As measured, WSe2 (P63/mmc) at ambient pressure has a density of 9.32 g/cm³. As measured, WSe2 (hexagonal, P63/mmc) at ambient pressure has a = 3.28, c = 12.98 Å. Calculations on 2H-WSe₂ (P6₃/mmc) (P = 3 GPa) with PBE+D3(BJ) yield an a-axis lattice constant of 3.249 angstrom, a unit cell dimension c of 12.43 angstrom, a density ρ of 9.987 g cm⁻³, a mean distance to the closest neighbouring atom of 2.525 angstrom, a shortest W nearest-neighbour distance of 2.525 angstrom and a maximum first-shell bond length around tungsten of 2.525 angstrom.
With GGA-PBEsol, we obtain for HfTiN2 (P3m1) (-1% uniaxial strain along [1-100]) an a-axis lattice constant of 3.073 angstrom, a unit cell dimension c of 15.05 angstrom, a density ρ of 10.24 g cm⁻³, a mean distance to the closest neighbouring atom of 2.157 angstrom, a shortest N nearest-neighbour distance of 2.115 angstrom and a maximum first-shell bond length around nitrogen of 2.230 angstrom.
Calculations on GeSi₃O₈ (Cmmm) with GGA-PBEsol yield an a-axis lattice constant of 5.987 angstrom, a cell parameter along the b axis of 6.033 angstrom, a unit cell dimension c of 5.474 angstrom, a density ρ of 4.785 g cm⁻³, a mean distance to the closest neighbouring atom of 1.783 angstrom and a shortest O nearest-neighbour distance of 1.765 angstrom.
With LDA, we obtain for CdHgSSe (P3m1) (-1% biaxial strain in the (0001) plane) an a-axis lattice constant of 4.140 angstrom, a unit cell dimension c of 6.915 angstrom, a density ρ of 6.862 g cm⁻³, a mean distance to the closest neighbouring atom of 2.530 angstrom, a shortest Se nearest-neighbour distance of 2.600 angstrom and a maximum first-shell bond length around selenium of 2.610 angstrom.
Calculations on an atomically thin sheet of MoReSe₄ (uniaxial strain ε_xx = +0.75%, x ∥ shortest lattice vector) with GGA-PBE yield an a-axis lattice constant of 3.269 angstrom, a cell parameter along the b axis of 5.771 angstrom, a mean distance to the closest neighbouring atom of 2.523 angstrom, a height difference Δz between the highest and lowest atoms of 3.563 angstrom, a shortest Mo nearest-neighbour distance of 2.545 angstrom and a maximum first-shell bond length around molybdenum of 2.603 angstrom.
Calculations on CsRbSc₂Se₄ (C2/m) (-1% axial strain in the [001] direction) with GGA-PBE yield an a-axis lattice constant of 16.41 angstrom, a cell parameter along the b axis of 4.076 angstrom, a unit cell dimension c of 6.963 angstrom, a density ρ of 4.491 g cm⁻³, a mean distance to the closest neighbouring atom of 2.933 angstrom and a shortest Se nearest-neighbour distance of 2.748 angstrom.
Calculations on Ba₃Os₂MnO₉ (P3m1) with PBE+U yield an a-axis lattice constant of 5.795 angstrom and a unit cell dimension c of 7.100 angstrom.
With LDA, we obtain for CaCo₂O₄ (Cmcm) (-1.5% biaxial strain parallel to (001)) an a-axis lattice constant of 2.853 angstrom, a cell parameter along the b axis of 9.189 angstrom, a unit cell dimension c of 9.479 angstrom, a density ρ of 5.933 g cm⁻³, a mean distance to the closest neighbouring atom of 1.919 angstrom and a shortest Co nearest-neighbour distance of 1.846 angstrom.
With GGA-PBEsol, we obtain for CoNi₃Al₄ (P4/mmm) (+1.5% biaxial strain parallel to (001)) an a-axis lattice constant of 4.099 angstrom, a unit cell dimension c of 5.595 angstrom, a density ρ of 6.056 g cm⁻³, a mean distance to the closest neighbouring atom of 2.479 angstrom, a shortest Co nearest-neighbour distance of 2.476 angstrom and a maximum first-shell bond length around cobalt of 2.476 angstrom.
Calculations on TaNbW₂ (C2/m) (C2/m ordered phase, 44% dissimilar pairs) with GGA-PBE yield an a-axis lattice constant of 5.606 angstrom, a cell parameter along the b axis of 9.151 angstrom, a unit cell dimension c of 2.806 angstrom, a density ρ of 15.71 g cm⁻³ and a mean distance to the closest neighbouring atom of 2.801 angstrom.
With PBE+U, we obtain for Ba₂Sr₂Mn₃O₁₀ (I4/mmm) an a-axis lattice constant of 3.968 angstrom and a unit cell dimension c of 28.37 angstrom.
Calculations on Y₂HfTiO₇ (Cm) with GGA-PBEsol yield an a-axis lattice constant of 6.745 angstrom, a cell parameter along the b axis of 9.393 angstrom, a unit cell dimension c of 5.381 angstrom, a density ρ of 5.110 g cm⁻³, a mean distance to the closest neighbouring atom of 1.940 angstrom and a lattice parameter β (conventional cell) of 100.3 degrees.
Calculations on TiNbMo₂ (Imm2) (-1.6% axial strain in the [100] direction) with r²SCAN yield an a-axis lattice constant of 3.137 angstrom, a cell parameter along the b axis of 4.490 angstrom, a unit cell dimension c of 9.213 angstrom, a density ρ of 8.514 g cm⁻³, a mean distance to the closest neighbouring atom of 2.706 angstrom and a shortest Ti nearest-neighbour distance of 2.741 angstrom.
Calculations on GeBiSb₃Te₇ (P3m1) (-0.75% biaxial strain parallel to (0001)) with r2SCAN+rVV10 yield an a-axis lattice constant of 4.264 angstrom, a unit cell dimension c of 24.39 angstrom, a density ρ of 6.660 g cm⁻³, a mean distance to the closest neighbouring atom of 3.013 angstrom, a shortest Sb nearest-neighbour distance of 2.994 angstrom and a maximum first-shell bond length around antimony of 3.177 angstrom.
Calculations on BiScO₃ (Pnma) (+1.5% axial strain in the [100] direction) with GGA-PBEsol yield an a-axis lattice constant of 5.930 angstrom, a cell parameter along the b axis of 7.965 angstrom, a unit cell dimension c of 5.509 angstrom, a density ρ of 7.707 g cm⁻³, a mean distance to the closest neighbouring atom of 2.141 angstrom and a shortest Sc nearest-neighbour distance of 2.103 angstrom.
With GGA-PBEsol, we obtain for Ba2RuSnO6 (P4/mmm) (+1% biaxial strain in the (001) plane) an a-axis lattice constant of 4.052 angstrom, a unit cell dimension c of 8.183 angstrom, a density ρ of 7.298 g cm⁻³, a mean distance to the closest neighbouring atom of 2.182 angstrom, a shortest Sn nearest-neighbour distance of 2.026 angstrom and a maximum first-shell bond length around tin of 2.084 angstrom.
As measured, GaP (P63mc) has a = 3.839, c = 6.34 Å (nanostructure, powder X-ray diffraction). As measured, GaP (zinc blende, F-43m) has a density of 4.138 g/cm³. With GGA-PBE, we obtain for 2H-GaP an a-axis lattice constant of 3.880 angstrom, a unit cell dimension c of 6.394 angstrom, a density ρ of 4.012 g cm⁻³, a mean distance to the closest neighbouring atom of 2.380 angstrom, a shortest Ga nearest-neighbour distance of 2.380 angstrom and a maximum first-shell bond length around gallium of 2.392 angstrom.
With GGA-PBEsol, we obtain for InGaAl₂N₄ (P3m1) an a-axis lattice constant of 3.223 angstrom, a unit cell dimension c of 10.57 angstrom, a density ρ of 5.144 g cm⁻³ and a mean distance to the closest neighbouring atom of 1.929 angstrom.
Calculations on Cr₂Sb₂Al₂O₉ (Pbam) with PBE+U yield an a-axis lattice constant of 8.046 angstrom, a cell parameter along the b axis of 8.175 angstrom and a unit cell dimension c of 5.893 angstrom.
Calculations on Sn₅MgO₆ (P4mm) with r2SCAN+D3(BJ) yield an a-axis lattice constant of 3.820 angstrom, a unit cell dimension c of 14.22 angstrom, a density ρ of 5.713 g cm⁻³, a mean distance to the closest neighbouring atom of 2.154 angstrom, a shortest O nearest-neighbour distance of 1.962 angstrom and a maximum first-shell bond length around oxygen of 2.248 angstrom.
Calculations on PdZnAl₆ (Pmmm) (-1% axial strain in the [100] direction) with GGA-PBEsol yield an a-axis lattice constant of 2.832 angstrom, a cell parameter along the b axis of 5.617 angstrom, a unit cell dimension c of 7.736 angstrom, a density ρ of 4.504 g cm⁻³, a mean distance to the closest neighbouring atom of 2.714 angstrom and a shortest Pd nearest-neighbour distance of 2.679 angstrom.
With GGA-PBE, we obtain for TaAs (P-6m2) (-3% biaxial strain parallel to (0001)) an a-axis lattice constant of 3.314 angstrom, a unit cell dimension c of 3.574 angstrom, a density ρ of 12.50 g cm⁻³, a mean distance to the closest neighbouring atom of 2.618 angstrom, a shortest Ta nearest-neighbour distance of 2.618 angstrom and a maximum first-shell bond length around tantalum of 2.618 angstrom.
With GGA-PBEsol, we obtain for AgPbAs (P4₂/mmc) (P = 1.5 GPa) an a-axis lattice constant of 4.863 angstrom, a unit cell dimension c of 6.712 angstrom, a density ρ of 8.161 g cm⁻³, a mean distance to the closest neighbouring atom of 2.606 angstrom, a shortest Ag nearest-neighbour distance of 2.431 angstrom and a maximum first-shell bond length around silver of 2.431 angstrom.
Calculations on FeCo₂Sn₃ (Cmmm) (-0.5% axial strain in the [100] direction) with GGA-PBEsol yield an a-axis lattice constant of 5.227 angstrom, a cell parameter along the b axis of 8.984 angstrom, a unit cell dimension c of 4.234 angstrom, a density ρ of 8.852 g cm⁻³, a mean distance to the closest neighbouring atom of 2.596 angstrom and a shortest Fe nearest-neighbour distance of 2.598 angstrom.
With GGA-PBEsol, we obtain for ZrAgGe (I4/mmm) (+0.5% axial strain in the [110] direction) an a-axis lattice constant of 3.885 angstrom, a unit cell dimension c of 14.28 angstrom, a density ρ of 8.375 g cm⁻³, a mean distance to the closest neighbouring atom of 2.720 angstrom, a shortest Ge nearest-neighbour distance of 2.710 angstrom and a maximum first-shell bond length around germanium of 2.798 angstrom.
Calculations on HfSc₃N₄ (Pm-3m) with GGA-PBEsol yield an a-axis lattice constant of 4.467 angstrom, a density ρ of 6.881 g cm⁻³ and a mean distance to the closest neighbouring atom of 2.234 angstrom.
With GGA-PBE, we obtain for HfWVC₃ (P-3m1) (P = 15 GPa) an a-axis lattice constant of 3.060 angstrom, a unit cell dimension c of 15.01 angstrom, a density ρ of 12.26 g cm⁻³ and a mean distance to the closest neighbouring atom of 2.143 angstrom.
Calculations on ScInN₂ (P-6m2) (+2.4% axial strain in the [0001] direction) with GGA-PBEsol yield an a-axis lattice constant of 3.700 angstrom, a unit cell dimension c of 4.758 angstrom, a density ρ of 5.528 g cm⁻³, a mean distance to the closest neighbouring atom of 2.136 angstrom, a shortest In nearest-neighbour distance of 2.136 angstrom and a maximum first-shell bond length around indium of 2.379 angstrom.
Experimentally, Ag3Sn (Pmmn) has a density of 9.83 g/cm³ (aged filings). Calculations on Ag3Sn (P-6m2) with LDA yield an a-axis lattice constant of 3.005 angstrom, a unit cell dimension c of 9.241 angstrom, a density ρ of 10.17 g cm⁻³, a mean distance to the closest neighbouring atom of 2.845 angstrom, a shortest Sn nearest-neighbour distance of 2.979 angstrom and a maximum first-shell bond length around tin of 3.005 angstrom.
Calculations on Cr3ZnInO8 (P63mc) with PBE+U yield an a-axis lattice constant of 5.956 angstrom and a unit cell dimension c of 9.735 angstrom.
With PBE+D3(BJ), we obtain for an atomically thin sheet of Mo₂SeTe₃ an a-axis lattice constant of 3.388 angstrom, a cell parameter along the b axis of 6.215 angstrom, a mean distance to the closest neighbouring atom of 2.654 angstrom, a height difference Δz between the highest and lowest atoms of 10.43 angstrom, a shortest Te nearest-neighbour distance of 2.691 angstrom and a maximum first-shell bond length around tellurium of 2.820 angstrom.
With GGA-PBEsol, we obtain for Cd3HgTe4 (Cm) (+1% biaxial strain in the (100) plane) an a-axis lattice constant of 15.12 angstrom, a cell parameter along the b axis of 4.646 angstrom, a unit cell dimension c of 8.036 angstrom, a density ρ of 6.269 g cm⁻³, a mean distance to the closest neighbouring atom of 2.817 angstrom and a shortest Te nearest-neighbour distance of 2.815 angstrom.